Simulation summary

crystal, symmetry, system, method, remark, volume [Å³ per atom], measured
PtCu3, Pm-3m, -, HSE12, -, 12.8, -
trigonal AlGaN3Sc, No. 156, (0001)-plane biaxial strain: +0.75%, TM, -, 9.8, -
monoclinic Ag2GeHgS3Te, No. 8, (001)-plane biaxial strain: -1.5%, HSE, -, 25.0, -
cubic NNd3Sr, No. 221, -, HISS, "doubtful: the cells may be in different spin or electronic states, so their differences needn't come from the stated change", 29.0, -
triclinic AlAs6Ga3In2, No. 1, -, GGA-PBEsol, -, 24.4, -
monoclinic AcNa2S4Y, No. 10, at a pressure of 6 GPa, HSE, -, 22.4, -
hexagonal BaCdOSe, No. 186, -, MS1, -, 25.8, -
tetragonal SSe2TeZn4, No. 115, -, GGA-PBEsol, -, 22.9, -
trigonal BaMoO6P, No. 149, -, SevenNet-l3i5 (machine-learned potential), not the ground state, 14.2, -
Au2GeS3, Cc, -, optB88-vdW, -, 22.8, -
SrAuGe, P-6m2, -, HSE, -, 24.8, -
Ge3Si2C3, Fmm2, -, r²SCAN+SOC, -, 13.4, -
tetragonal AgAl5NbTi, No. 123, -, r²SCAN, -, 16.2, -
rhombohedral AsKSn, No. 160, -, MS2, -, 31.5, AsKSn (P63mc): volume 31.21 Å³/atom (diffraction)
In3GaP2Sb2, C2, -, r²SCAN, -, 28.5, -
trigonal C4SiTaTi2, No. 156, -, HSEsol, -, 12.4, -
hexagonal BiIn2Ni3, No. 187, -, GGA-PBEsol, -, 17.5, -
orthorhombic Ge2Si4W3, No. 21, -, r²SCAN, -, 13.9, -
trigonal S2Se4Sn2Zr, No. 164, -, optB88-vdW, -, 25.7, -
orthorhombic AgPbS2SeY, No. 63, -, HSE, -, 24.2, -
monoclinic O2Sn, No. 12, -, r²SCAN+rVV10+SOC, -, 13.9, O2Sn (P42/mnm): volume 11.91 Å³/atom (diffraction)
hexagonal LiPt2Zn3Zr3, No. 189, -, r²SCAN+SOC, -, 17.2, -
chalcopyrite As2MgSi, -, at a pressure of 0.5 GPa, GGA-PBEsol, -, 23.2, -
Al3PAsSb, Cm, -, PET-OMAD-S (machine-learned potential), -, 23.8, -